First-principles data

Task: estimate the SevenNet-l3i5 (machine-learned potential) result for In2Al3P2As3 (space group R3m).
Answer: K_0 62 GPa

Q: What does PET-OMat-S (machine-learned potential) give for TiMoFe2 (space group P4/mmm)?
A: The K_0 is 196 GPa.

Task: estimate the DFT-PBEsol result for Si (silicon).
Answer: K_0 94 GPa
Experimentally, it has a bulk modulus of 98.8 GPa (diamond).

Q: What does DFT-PBEsol give for AlIn3P2As2 (space group Pm)?
A: The K_0 is 65 GPa.

Task: estimate the DFT-PBEsol result for In4As2PSb (space group I-4).
Answer: K_0 54 GPa

Task: estimate the PET-MAD-S 1.6 (machine-learned potential) result for SnGe2N4 (space group Pm).
Answer: K_0 125 GPa

Task: estimate the DFT-PBE result for SrZrAg2Ga2 (space group Imm2).
Answer: K_0 65 GPa

Task: estimate the DFT-PBEsol result for K2AlInTe4 (space group I-42m).
Answer: K_0 20 GPa

Q: What does EAM (force field) give for Au2Cu3Al5 (space group C2/m) (remark: doubtful: it relaxed to a cell whose proportions differ from the given one's by over 8%)?
A: The K_0 is 95 GPa.

Task: estimate the DFT (LDA) result for Ga4P2SbAs (space group I-4).
Answer: K_0 75 GPa

Q: What does rigid-ion Morse (force field) give for rock-salt ZnO (space group Fm-3m)?
A: The K_0 is 191 GPa.
When ZnO (Fm-3m) is measured, the bulk modulus is 202.5 GPa (powder, 300 K, high-pressure X-ray diffraction).

Q: What does DFT-PBEsol give for Ge3Si3N8 (space group R-3m)?
A: The K_0 is 268 GPa.